Calculated properties

* HfTiO4 (P21/m), (010) surface, 5.8 Å film: DFT-r2SCAN electron affinity 3.29 eV
* HfMoN2O2 (C2/m), (110) surface, 11.2 Å film: DFT-PBEsol electron affinity 4.54 eV
* SnSiS2Se2, two-dimensional (2D) nanosheet: vdW-DF-C09 (remark: doubtful) electron affinity 5.69 eV
* InGaSe2 (Pm), two-dimensional (2D) nanosheet, 2-layer slab: PBE+D3(BJ) electron affinity 4.36 eV
* Ga6TeSe5, two-dimensional (2D) nanosheet: DFT (LDA) (remark: doubtful) electron affinity 4.08 eV
* NaLi2H3 (P-3m1), (10-10) facet, t_film = 5.3 Å: DFT (LDA) electron affinity 2.06 eV
* GaAl2P3 (P3m1), (11-20) facet, t_film = 3.9 Å: PBE0@PBE electron affinity 3.17 eV
* BiSbTe3 (R3m), sheet, 2 layers: r2SCAN+rVV10 (remark: doubtful) electron affinity 4.42 eV
* GaScO3 (C2/m), (100) facet, t_film = 6.3 Å: DFT-PBE electron affinity 3.06 eV
* Si4H, two-dimensional (2D) nanosheet, H → Br in the outermost H layer: SCAN electron affinity 4.57 eV
* BiInSe2Te (R3m), two-dimensional (2D) nanosheet, 1-layer-thick film: PBE+D3(BJ) (remark: doubtful) electron affinity 4.82 eV
* monoclinic InGaO3 (C2/m), (100) facet, t_film = 19.4 Å: PBEsol+D3(BJ) electron affinity 5.23 eV
* Te8S (C2), (100) surface, 14.7 Å film: HSE06@PBE electron affinity 3.97 eV
* alpha-GeSe (Pnma), two-dimensional (2D) nanosheet, 1-layer-thick film: HSE06@PBE electron affinity 3.15 eV [measured: GeSe (Pnma): electron affinity = 4.27 eV (ionisation energy less the band gap)]
* monoclinic HfO2 (P21/c), (010) surface, 5.2 Å film: PBE0@PBE electron affinity 1.33 eV [measured: HfO2 (phase not stated): electron affinity = 2.7 eV]
* GeBi2Te4 (R-3m), two-dimensional (2D) nanosheet, 2-layer slab: DFT-HSE06 electron affinity 4.13 eV
* TlAlPAs (P3m1), (11-20) facet, t_film = 4.1 Å: HSE06+D3(BJ) electron affinity 3.56 eV
* Ga2S3 (Imm2), (100) surface, 3.6 Å film: PBEsol+D3 electron affinity 3.44 eV
* BAs (P63/mmc), two-dimensional (2D) nanosheet, 1-layer-thick film: rev-vdW-DF2 electron affinity 4.28 eV
* Pb5SSe2Te2 (R3m), (010) facet, t_film = 6.6 Å: DFT-PBEsol electron affinity 4.07 eV
* PtS2 (P-3m1), two-dimensional (2D) nanosheet, 1-layer-thick film: DFT-PBE electron affinity 4.54 eV
* Na2HCl, (11-20) film, about 7 Å thick ({110} on the underlying cubic axes), with Br for the outermost Cl: HSEsol electron affinity 1.51 eV
* InGaAlAs3 (Imm2), (100) facet, t_film = 4.1 Å: HSE06@PBE electron affinity 3.40 eV
* Hf2SSe3 (Pm), two-dimensional (2D) nanosheet, 3-layer slab: HSE06@PBE electron affinity 4.77 eV